DFT results

formula & symmetry & case & method & remark & result & expt. \\
\hline
monoclinic CuMgS2 & #12 & - & RPBE & - & density of states within about 0.2 eV of the Fermi level 0.429 states/eV per atom; mean Fermi velocity 4.433 10⁵ m/s & - \\
ZnSnO3 & C2/m & (100) surface, 18.9 Å film & HSE06@PBE & - & calculated band gap 2.3 eV & bulk ZnSnO3 (R-3): band gap = 3.7 eV (powder, optical absorption) \\
L12 LaPd3 & Pm-3m & - & optB88-vdW & doubtful & density of states within about 0.2 eV of the Fermi level 0.255 states/eV per atom & - \\
AsN & Cmc21 & sheet, 3 layers & rev-vdW-DF2 & - & calculated band gap 1.5 eV & - \\
tetragonal InAlSb2 & #115 & cadmium substituting for indium, under -2.25% of biaxial strain in the (001) plane, 25% Cd & PBEsol & - & calculated widest gap near the Fermi level 0.364 eV; calculated gap between filled and empty levels 0.000 eV & - \\
Mo2SeTe3 & P3m1 & Sb substituting for Te (site 3 of 3), 1 in 12 & rev-vdW-DF2 & doubtful & substitution energy 1.0 eV & - \\
monoclinic HfTi2SiO8 & #6 & - & PBEsol & - & shear modulus (Hill average) 121.5 GPa; Young's modulus (Hill average) 311.2 GPa; Poisson's ratio (Hill average) 0.281 & - \\
Sb2SeTe2 & - & neutral antisite tellurium on the selenium sublattice in a sheet, 35-atom cell & PBEsol & doubtful & ionization potential 5.3 eV & - \\
rhombohedral NiAl & #166 & - & EAM (force field) & - & volume 13 Å³ per atom & NiAl (Pm-3m): volume = 11.96 Å³/atom (diffraction) \\
trigonal NiCuAl & #156 & - & EAM (force field) & doubtful: it relaxed to a cell whose proportions differ from the given one's by over 8% & bulk modulus 67 GPa & - \\
wurtzite InP & - & - & PET-OMAD-S (machine-learned potential) & - & volume 25 Å³ per atom & InP (F-43m): volume = 25.03 Å³/atom (diffraction) \\
trigonal KTlTiF6 & #156 & - & PBEsol & - & mean electronic relative permittivity 2.796; long-wavelength refractive index (mean over directions) 1.672; birefringence (extraordinary less ordinary index) -0.038 & - \\
rhombohedral Bi2Se3 & #166 & free-standing 2D crystal, 3 layers & HSE06@PBE & - & electron affinity 5.0 eV & - \\
trigonal CuZnO2 & #156 & nitrogen substituting for oxygen (site 2 of 6), 1 in 18 & LDA & doubtful: it includes the strain energy of another functional's geometry & substitution energy 3.8 eV & - \\
orthorhombic ScTaB4 & #47 & - & PBE & - & density of states within about 0.4 eV of the Fermi level 0.113 states/eV per atom & - \\
In2Al5PAs6 & P1 & neutral As vacancy (site 2 of 6), 28-atom cell & PBEsol & - & calculated widest gap near the Fermi level 0.260 eV; calculated gap between filled and empty levels 0.000 eV & - \\
hexagonal CoFe & #187 & (11-20) surface plane, 7.4 Å film & PBE & doubtful & work function 4.5 eV & - \\
TiNbRu2 & P4/mmm & (110) surface, 4.3 Å film & PBEsol & - & work function 4.4 eV & - \\
rhombohedral GeSiC2 & #160 & neutral carbon vacancy (next to 3 Ge and 1 Si), 28-atom cell & PBE & - & mean outward shift of the defect site's first shell of neighbours -0.064 Å; largest shift of a host atom 0.111 Å & - \\
rock-salt CsF & #225 & neutral fluorine self-interstitial, 32-atom cell & r²SCAN & - & largest shift of a host atom 0.226 Å & - \\
TiPtSe3Te & - & free-standing 2D crystal & PBEsol & - & lattice constant a 3.611 Å; lattice constant b 6.026 Å; mean distance to the nearest neighbour 2.496 Å; height between the outermost atoms 3.397 Å; mean distance from Se to its 3 nearest neighbours 2.523 Å & - \\
rhombohedral NiFe & #166 & (11-20) surface plane, 8.8 Å film & EAM (force field) & - & surface energy 1.9 J/m² & - \\
beta-BiI & - & neutral antisite iodine on the bismuth sublattice (3-fold site), 24-atom cell, Bi-rich & MACE-MPA-0+D3(BJ) (machine-learned potential) & - & formation energy 0.9 eV & - \\
monoclinic Si5C2Ge3 & #8 & (010) surface plane, 7.1 Å film & r²SCAN & - & calculated band gap 0.3 eV & - \\
monoclinic Mg2ZnSi2GeP6 & #8 & sulfur substituting for phosphorus (next to 1 Ge, 2 Mg and 1 Zn), 5.56% S & PBEsol & - & lattice constant a 6.649 Å; lattice constant b 11.63 Å; lattice constant c 6.436 Å; mean distance from the doped site to its 4 nearest neighbours 2.372 Å; change in volume per atom -0.097 % & - \\
costibite (CoSbS) & - & (100) surface plane, 3.6 Å film & PBE & - & calculated smallest direct gap 0.312 eV & bulk CoSbS (Pbca): band gap = 0.69 eV (polycrystal, Arrhenius slope of the intrinsic resistivity above 700 K) \\
C54 TiGe2 & Fddd & - & PBE & - & density of states within about 0.2 eV of the Fermi level 0.372 states/eV per atom & - \\
orthorhombic TiSnSe4 & #74 & (110) surface plane, 5.2 Å film & PBEsol & - & mean distance to the nearest neighbour 2.483 Å; distance between the film's outermost nuclei 3.577 Å; shortest distance between two atoms 2.388 Å & - \\
trigonal Ag2Cr3Se4S2Te & #143 & - & PBEsol & - & density of states within about 0.4 eV of the Fermi level 0.468 states/eV per atom; spin polarisation near the Fermi level 69.26 %; largest spin moment on one atom 0.696 μB & - \\
Li3LaBi2 & - & (10-10)-cut slab, about 12 Å thick, with In for the outermost Li & PBE+D3 & - & work function 4.5 eV & - \\
monoclinic ScInGaAlS6 & #8 & - & PET-MAD-S 1.6 (machine-learned potential) & doubtful: the cell and its end members may not have kept one structure & energy of mixing from In2GaAlS6 and Sc2GaAlS6 in the Cm structure -16.18 meV/atom & - \\
RuNbO4 & Cmmm & - & LAK & - & density of states within about 0.4 eV of the Fermi level 0.536 states/eV per atom & - \\